PdAg3 (space group P63/mmc) by PBEsol -> volume 16.1 Å^3/atom
CrZn2S4 (space group I-42m) by LDA -> net spin moment 0.29 μ_B/atom
ZrHfSeS5 (space group Pm) by optPBE-vdW -> volume 22.1 Å^3/atom
Mo3WS7Se (space group P3m1) by r2SCAN+D3(BJ) -> volume 18.2 Å^3/atom
CuBa2O3 (space group Immm), -0.8% biaxial strain in the (001) plane by r2SCAN -> D(E) averaged from about 0.2 eV below to about 0.2 eV above E_F 0.116 states/eV per atom, energy relative to the unstrained structure 1.303 meV per atom, avg. in-plane stress (+ = tension) -1.301 GPa
B2S2O9 (space group C2), +1.5% biaxial strain in the (001) plane by HSE06+D3 -> unit cell dimension a 7.887 Å, b-axis lattice constant 4.253 Å, length of lattice vector c 8.579 Å, density ρ 2.658 g/cm³, average nearest-neighbor distance 1.436 Å, minimum distance from O to its nearest neighbors 1.375 Å; vs experimental value: B2S2O9 (C2): a = 7.76, b = 4.166, c = 8.613 Å (quoted from Logemann and Wickleder, on the paper's own axes)
Al3B3N3P2As (space group P1) by HSE06 -> theoretical lowest direct band-gap energy E_dir 0.946 eV
Co4SrBaO8 (space group P-3), +1.5% uniaxial strain along [0001] by BLYP -> maximum site-projected spin moment 2.134 μ_B